First-principles data

1. orthorhombic AgCNS in Pnnm: DFT-r2SCAN a-axis length 6.938 Å, lattice parameter b 11.25 Å, c-axis length 4.109 Å, volumetric mass density 3.437 g/cm^3, mean nearest-neighbour distance 1.541 Å, shortest S–neighbor distance in the first coordination shell 1.644 Å; vs experimental value: a = 7.043, b = 11.219, c = 4.083 Å (diffraction, on the paper's own axes); AgCNS (C2/c): density = 4 g/cm³
2. Co₃RuAg₆Cu₆ in Pm, +1% strain applied along the [100] axis: DFT-PBEsol a-axis length 4.684 Å, lattice parameter b 2.646 Å, c-axis length 17.47 Å, volumetric mass density 10.06 g/cm^3, mean nearest-neighbour distance 2.593 Å, shortest Ag–neighbor distance in the first coordination shell 2.646 Å